{"compound": "CoPt3Si8", "space_group": "#221", "method": "DFT-HSE06", "atomic volume [Å³/atom]": 15}
{"compound": "ordered Sn0.25Ge0.75", "space_group": "#160", "system": "+0.5% biaxial strain in the (0001) plane", "method": "PET-OMAD-S (machine-learned potential)", "atomic volume [Å³/atom]": 26}
{"compound": "NbCoMo4", "space_group": "Cmm2", "system": "+2.4% biaxial strain in the (001) plane", "method": "DFT-PBEsol", "atomic volume [Å³/atom]": 15}
{"compound": "CaMgHfZrN4", "space_group": "P2/m", "method": "PET-OMat-S (machine-learned potential)", "atomic volume [Å³/atom]": 12}
{"compound": "ordered In0.5Ga0.5Te0.5S2.5", "space_group": "#1", "method": "DFT (LDA)", "atomic volume [Å³/atom]": 25}
{"compound": "Tl2MnCl5Br", "space_group": "#107", "method": "r²SCAN0", "atomic volume [Å³/atom]": 27}
{"compound": "ordered Rb0.5Na0.5MgAs", "space_group": "#99", "method": "DFT-r2SCAN", "atomic volume [Å³/atom]": 27}
{"compound": "CaYRh2", "space_group": "#65", "method": "r²SCAN+D3(BJ)-ATM", "atomic volume [Å³/atom]": 20}
{"compound": "KInO2", "space_group": "#166", "method": "PBEsol+D3", "atomic volume [Å³/atom]": 14}
{"compound": "Ti6N", "space_group": "#162", "method": "GFN1-xTB (tight binding)", "atomic volume [Å³/atom]": 16}
{"compound": "In2Al3N5", "space_group": "R3m", "system": "+2% biaxial strain in the (0001) plane", "method": "r²SCAN+D3(BJ)", "atomic volume [Å³/atom]": 13}
{"compound": "Na2AgAsS4", "space_group": "I-4", "method": "DFT-HSE06", "atomic volume [Å³/atom]": 24}
{"compound": "CuLu3Sb2Te2", "space_group": "#115", "method": "DFT-HSE06", "atomic volume [Å³/atom]": 36}
{"compound": "chalcostibite CuSbS2", "space_group": "Pnma", "system": "+3% uniaxial strain along [100]", "method": "DFT-r2SCAN", "atomic volume [Å³/atom]": 21, "experiment": "unstrained CuSbS2 (Pnma): volume 20.70 Å³/atom (diffraction)"}
{"compound": "magnesium fluorosilicate (MgSiF6)", "space_group": "#225", "method": "r²SCAN+rVV10+SOC", "atomic volume [Å³/atom]": 12}
{"compound": "AlGaS2Te", "space_group": "#9", "method": "WC", "atomic volume [Å³/atom]": 25}